Calculated properties

TaGe2 in No. 12 was studied in r²SCAN, where its volume equals 17.8 Å³/atom. In the lab, TaGe2 (P6222) shows a volume of 15.79 Å³/atom (diffraction). Within PBEsol, Mn3CrTa4 in No. 123 is found to have a net magnetic moment of 0.06 μB/atom. PdZn2PtLa4 in No. 25 was studied in r2SCAN+rVV10, where its volume equals 26.0 Å³/atom. Within SevenNet-0+D3(BJ) (machine-learned potential), PbP2O6F2 in No. 147 (remark: doubtful: it relaxed to a cell whose proportions differ from the given one's by over 8%; without LO-TO splitting) is found to have a highest zone-center phonon frequency of 979 cm-1. Within r2SCAN+SOC, CsInHgSe2 in Cmme is found to have a formation energy of -0.56 eV/atom. Within HSE06, Al2In6Sb3As5 in No. 160 (at p = 4 GPa) is found to have a calculated smallest direct gap of 0.270 eV. Hg4Cd2Se3Te3 in No. 156 was studied in PET-OMat-S (machine-learned potential), where its formation energy equals -0.28 eV/atom. Cu3SbTe4 in No. 12 was studied in r2SCAN-L, where its density of states within about 0.2 eV of the Fermi level equals 0.414 states/eV per atom. O in No. 12 (at p = 6 GPa) was studied in rev-vdW-DF2 (remark: doubtful), where its hole mass (harmonic mean over directions) equals 1.066 m_e. Within HSE06, MnNbO3 in R-3c (spins ferromagnetic) is found to have a calculated band gap of 0.00 eV. Zr2PdCu in P4/mmm (+1% uniaxial strain along [110]) was studied in r²SCAN, where its density of states within about 0.2 eV of the Fermi level equals 1.036 states/eV per atom, its mean Fermi velocity equals 3.348 10⁵ m/s, its energy relative to the unstrained cell equals 0.489 meV/atom and its uniaxial stress, positive in tension equals 0.779 GPa. Pb2MgCaP4 in No. 40 was studied in r²SCAN, where its formation energy equals -0.21 eV/atom.